Compound, Space group, Case, expt., Functional, Remark, Result
Ba2CoAuN, P4/mmm, +0.5% biaxial strain in the (001) plane, -, PBEsol+DMFT, -, calculated band gap 0.0 eV
MnFePt4Ga2, P4/mmm, -, -, PBEsol, -, lowest optical phonon at the zone centre (negative if imaginary) 65.87 cm⁻¹
Co3Al2, R-3m, "+1.6% uniaxial strain along [0001], other dimensions held", -, r2SCAN, -, "density of states within about 0.2 eV of the Fermi level 0.620 states/eV per atom; spin polarisation near the Fermi level -38.92 %; largest spin moment on one atom 1.285 μB; energy relative to the unstrained cell 2.874 meV/atom; uniaxial stress, positive in tension 4.428 GPa"
Sr2PdLiAs2, Pmma, -, -, PBEsol, doubtful, energy relative to the Amm2 order 23.21 meV/atom
Fr2SnH6, P-3m1, -, -, PET-MAD-S 1.6+D3(BJ) (machine-learned potential), -, lowest optical phonon at the zone centre (negative if imaginary) 41.69 cm⁻¹
Cu2ZnGeTe3Se, Amm2, "Cm ordering, 42% unlike pairs", -, SevenNet-l3i5 (machine-learned potential), -, formation energy -0.2 eV per atom
LaF3, P63/mmc, -2% uniaxial strain parallel to [0001], "unstrained LaF3 (P-3c1): density 5.9 g/cm³ (293 K); unstrained LaF3 (tysonite, hexagonal, P63/mmc): a = 4.148, c = 7.354 Å", PBEsol, -, lattice constant a 4.141 Å; lattice constant c 7.136 Å; density 6.140 g/cm³; mean distance to the nearest neighbour 2.365 Å; shortest distance from F to its first shell of neighbours 2.357 Å; longest distance from F to its first shell of neighbours 2.680 Å
ZnSiSe, P3m1, -, -, PBEsol, without LO-TO splitting, highest zone-center phonon 300 cm⁻¹
Zr5In2Pb, I4/mmm, -, -, PET-OMat-S (machine-learned potential), -, elastic constant C44 67.16 GPa; Poisson's ratio (Hill average) 0.308; longitudinal speed of sound in a polycrystal 4.150 km/s; transverse speed of sound in a polycrystal 2.186 km/s; elastic Debye temperature 257.2 K
LaMnPtGe2, I-4m2, "(001) biaxial strain, ε = -1%", -, PET-OMat-S (machine-learned potential), -, volume 19 Å³ per atom
Co2Si, P-62m, -, -, r2SCAN, -, reflectance at 589 nm 54.21 %; refractive index at 589 nm 2.839; extinction coefficient at 589 nm 3.172; refractive index at 193 nm 2.207; extinction coefficient at 193 nm 1.965
Pt2Co3Rh, Pmm2, -, -, MACE-MPA-0 (machine-learned potential), -, shear modulus (Hill average) 97.00 GPa; Young's modulus (Hill average) 255.7 GPa; Poisson's ratio (Hill average) 0.318; longitudinal speed of sound in a polycrystal 5.121 km/s; transverse speed of sound in a polycrystal 2.645 km/s; elastic Debye temperature 371.4 K
Ba3ZnSe4, R-3c, "+1.6% uniaxial deformation along [0001], cell otherwise fixed", -, SevenNet-0+D3(BJ) (machine-learned potential), -, "energy relative to the unstrained cell 1.405 meV/atom; uniaxial stress, positive in tension 0.829 GPa"
La2SiO5, C2/c, "(001) biaxial strain, ε = -3%", -, r2SCAN, -, static dielectric constant 17
ScIrAl, P-62m, -, -, PET-OMat-S (machine-learned potential), doubtful: it relaxed to a cell whose proportions differ from the given one's by over 8%, formation energy -0.9 eV per atom
Hf3S4Te2, P3m1, -, -, rev-vdW-DF2, -, formation energy -1.4 eV per atom
Nb2MnFeIr2Al2, P-4m2, -, -, PBEsol+SOC, -, magnetic moment 0.1 μB per atom
C10Cl8, P21/c, -, "volume 17.53 Å³/atom (100 K, diffraction)", PBEsol+D3(BJ), -, volume 16 Å³ per atom
PbLaAgSe3, P21/m, with the lattice vectors of BaLaAgSe3, -, HSE06, -, calculated smallest direct gap 1.779 eV; median energy of the optical transitions 4.468 eV
LiCu3ZrTe4, P-43m, -, -, LDA, -, onset of strong absorption (10 per μm) 2.000 eV; reflectance at 589 nm 40.49 %; refractive index at 589 nm 4.344; extinction coefficient at 589 nm 0.801; refractive index at 193 nm 1.857; extinction coefficient at 193 nm 2.058
Ba3Mg2Cu2As4, P-3m1, -, -, SevenNet-l3i5+D3(BJ) (machine-learned potential), -, bulk modulus 53 GPa
SrPdCoAl5, Imm2, -, -, vdW-DF2, -, density of states within about 0.2 eV of the Fermi level 0.471 states/eV per atom
La6GeTe3S2, C2/m, +1.2% uniaxial strain along [010], -, r2SCAN+SOC, -, density of states within about 0.4 eV of the Fermi level 0.464 states/eV per atom
Mn2Fe3Co2Ni3, P4/mmm, -, -, HSE06, doubtful: it includes the strain energy of another functional's geometry, formation energy 0.1 eV per atom
Bi2S3, P21/m, -, Bi2S3 (Pnma): volume 25.35 Å³/atom (diffraction), PET-OMat-S+D3(BJ) (machine-learned potential), -, volume 27 Å³ per atom
Ca2Pd6Ga, C2/m, -2% uniaxial strain along [100], -, r2SCAN+rVV10, -, density of states within about 0.2 eV of the Fermi level 0.338 states/eV per atom
Ruddlesden–Popper Sr4Ti3O10, -, at a pressure of 9 GPa, "Sr4Ti3O10 (I4/mmm): band gap 3.39 eV (film, 49.3 nm, in the basal plane, ellipsometry and reflectivity)", HSE06, -, calculated band gap 3.4 eV
AgBC4P4, P-43m, -, -, PBEsol, doubtful, hole mass (harmonic mean over directions) 1.327 m_e
rock-salt YN, Fm-3m, "+1.5% uniaxial deformation along [001], cell otherwise fixed", -, PBEsol, -, "median energy of the optical transitions 2.051 eV; energy relative to the unstrained cell 3.197 meV/atom; uniaxial stress, positive in tension 4.769 GPa"
Ag2HgGeS4, I-42m, -, -, r2SCAN, -, hole mass (harmonic mean over directions) 0.266 m_e
ReSnTeS2Se, Cm, "(010) biaxial strain, ε = -1.5%", -, HISS, -, calculated band gap 0.0 eV
Co2Ag3Al2, C2/m, "(001) biaxial strain, ε = -1.6%", -, EAM (force field), -, "energy relative to the unstrained cell 3.918 meV/atom; mean in-plane stress, positive in tension -2.635 GPa"